{"formula": "Fe5Pd", "sg": "No. 164", "xc": "r2SCAN", "volume [Å³/atom]": 13}
{"formula": "MgFe2Al2GeV2O12", "sg": "R3", "xc": "r2SCAN+U", "volume [Å³/atom]": 10}
{"formula": "AlPO4", "sg": "No. 227", "xc": "r2SCAN", "volume [Å³/atom]": 9, "measured": "AlPO4 (P3221): volume 12.88 Å³/atom (298 K, diffraction)"}
{"formula": "Ni2GeTe5", "sg": "P63/mmc", "xc": "r2SCAN+rVV10", "volume [Å³/atom]": 24}